Formula, Symmetry, System, lab value, Theory, Remark, Result
beta-Zn₂V₂O₇, C2/m, "(110) surface plane, 10.1 Å thin film", -, DFT (r2SCAN), -, surface energy σ 0.5 J/m2
trigonal BeCdHgSe₃, P3m1, "(112̄0) surface plane, 8.1 Å thin film", -, DFT-PBEsol, -, ionization energy 5.7 eV
monoclinic CrF₂, P2₁/c, "(010) surface plane, 6.9 Å thin film", -, PBEsol+U, -, maximum site-projected spin moment 3.746 Bohr magnetons
cubic SbNa₃, -, "(110) surface plane, 10.7 Å thin film", "SbNa3 (P63/mmc): ionisation energy 3.1 eV (film, photoelectric threshold energy, photoemission threshold)", DFT-PBE, -, ionization energy 3.2 eV
beta-Si3N4, P63/m, "(0001) surface, 7.3 Å film", Si3N4 (amorphous): electron affinity 2 eV, PW91, -, electron affinity 4.0 eV
tetragonal LaCuOSe, P4/nmm, "P replacing Se, 1 out of 8", -, PET-OMat-S (machine-learned potential), -, substitution energy E_sub 0.8 eV
ferroelectric LiNbO3, R3c, "(11-20) surface, 10.3 Å film", LiNbO3 (R3c): electron affinity 1.5 eV, DFT-PBE, -, electron affinity 3.7 eV
monoclinic Mg₄ZnO₅, C2/m, "(100) surface plane, 12.9 Å thin film", -, WC, doubtful: it includes the strain energy of another functional's geometry, surface energy σ 3.4 J/m2
monoclinic Na₄B₂O₅, C2/c, -, -, DFT-PBE, -, theoretical energy gap 3.7 eV
Mg2Ga3AlO8, Cm, "F substituting for O (site 6 of 6), 6.25% F", -, r²SCAN0, doubtful, total spin magnetic moment of the cell 0.000 Bohr magnetons; maximum site-projected spin moment 0.000 Bohr magnetons
La2YLuO6, P3m1, -, -, DFT-PBE, -, bulk modulus B_0 121 GPa
rhombohedral BaPbS₂, R3̄m, "(112̄0) surface plane, 6.5 Å thin film", -, HSE06@PBE, -, theoretical E_g (direct) 1.243 eV
cubic perovskite CsCdBr3, Pm-3m, -, -, PET-OMat-S (machine-learned potential), -, bulk modulus B_0 25 GPa
1T-LiTiS2, P-3m1, "(10-10) surface, 8.8 Å film", -, DFT-PBE, doubtful: it includes the strain energy of another functional's geometry, surface energy σ 0.5 J/m2
tetragonal TaW₃Si₈, P4/mmm, "Mo replacing W (site 2 of 2), 1 out of 6", -, DFT (r2SCAN), -, substitution energy E_sub -0.4 eV
K2NiF4-type Ba₂PbO₄, -, -, volume 17.53 Å³/atom (diffraction), DFT-PBE, -, volume per atom 18 Å3/atom